BaSr2GaO4F (I4/mcm, tetragonal) by HSE06 hybrid DFT => average volume per atom 15 Å^3/atom
Li2CdTe2 (P21/m, monoclinic) by r2SCAN meta-GGA => average volume per atom 28 Å^3/atom
Hg2Zn3S5 (R3m, rhombohedral), uniaxially strained by -1% along [1-100] by PET-OMAD-S (machine-learned potential) => average volume per atom 21 Å^3/atom
Fe2Pd8Ir (C2/m, monoclinic) by MACE-MPA-0 (machine-learned potential) => average volume per atom 15 Å^3/atom
Ru2Co2Ni3 (Cmmm, orthorhombic) by r2SCAN meta-GGA => average volume per atom 12 Å^3/atom
Cd2Zn4S2TeSe3 (Cm) by DFT (PBEsol) => average volume per atom 24 Å^3/atom
SrClI (C2/m, monoclinic) by r²SCAN+D3(BJ) => average volume per atom 36 Å^3/atom
Pb2Ge2SSe3 (I4/mmm, tetragonal), external pressure of 4 GPa by SCAN => average volume per atom 24 Å^3/atom
ScV2B6 (P6/mmm, hexagonal), P6/mmm ordered phase, 50% dissimilar pairs by r2SCAN meta-GGA => average volume per atom 8 Å^3/atom
Ta7W (Cmmm, orthorhombic), uniaxially strained by +2% along [100] by EAM (force field) => average volume per atom 18 Å^3/atom
alpha-CF4 (C2/c), at 0.5 GPa by PET-OMAD-S+D3(BJ) (machine-learned potential) => average volume per atom 13 Å^3/atom; vs experiment: CF4 (C2/c) at ambient pressure: volume = 13.32 Å³/atom (diffraction)
Ga4SiC4 (P63mc, hexagonal), biaxial ε_∥ = +0.75%, (0001) plane by MACE-MPA-0 (machine-learned potential) => average volume per atom 12 Å^3/atom
Rb2AlGaS4 (C2) by r2SCAN meta-GGA => average volume per atom 32 Å^3/atom
V2ReS6 (Cm), +0.75% uniaxial strain along [010] by r²SCAN+D3(BJ) => average volume per atom 17 Å^3/atom
Y2Ir2Co (Immm, orthorhombic), external pressure of 15 GPa by SevenNet-l3i5 (machine-learned potential) => average volume per atom 18 Å^3/atom
PtSn4 (Ccce) by r²SCAN+D3(BJ) => average volume per atom 23 Å^3/atom; vs experiment: volume = 23.39 Å³/atom (diffraction)
Pd2CuSn (Pmmm, orthorhombic), external pressure of 4 GPa by r2SCAN meta-GGA => average volume per atom 15 Å^3/atom
BaSrO4 (C2/m) by PBEsol+D3(BJ) => average volume per atom 15 Å^3/atom
B2S2O9 (C2), at 1.5 GPa by rev-vdW-DF2 => average volume per atom 10 Å^3/atom
C10H4Cl4N2O2 (C2/c, monoclinic), external pressure of 6 GPa by r²SCAN+D3(BJ) => average volume per atom 11 Å^3/atom; vs experiment: C10H4Cl4N2O2 (C2/c) at ambient pressure: volume = 13.57 Å³/atom (173 K, diffraction)
TaCr2InB4 (Pmmm, orthorhombic) by HSE06 hybrid DFT => average volume per atom 10 Å^3/atom
YCrGa5 (P4/mmm), spins alternating (110) planes by DFT (PBEsol) => average volume per atom 18 Å^3/atom
Pd6NiBi (P4/mmm, tetragonal), uniaxially strained by +1% along [001] by PET-OMat-S (machine-learned potential) => average volume per atom 16 Å^3/atom
HfMoNb (P3m1) by r2SCAN meta-GGA => average volume per atom 18 Å^3/atom